DFT results

At the r2SCAN+rVV10 level, claudetite I (As2O3) shows a cell volume per atom of 15.3 A^3/atom. In experiments on it, the volume is 15.30 Å³/atom (diffraction).
At the DFT (r2SCAN) level, Ba2S3 [I4_1md] shows a mass per unit volume of 4.22 g cm⁻³, an energy above the lowest-energy combination of other phases of 49 meV per atom and a cohesive energy of 4.51 eV per atom. In experiments on Ba2S3 (I41md), the density is 4.13 g/cm³ (single crystal, X-ray density, X-ray diffraction).
At the r2SCAN+U+rVV10 level, BaSr2Y2Cu2PtO10 [Cm] shows a max. atomic moment of 0.64 Bohr magnetons, a saturation magnetic polarisation J_s of 0.00 T and an E(lowest non-FM order) − E(FM) of -3 meV per magnetic atom.
According to DFT (r2SCAN), La4Ag2O [I4/mmm] has a net magnetic moment μ of 0.00 Bohr magnetons per atom.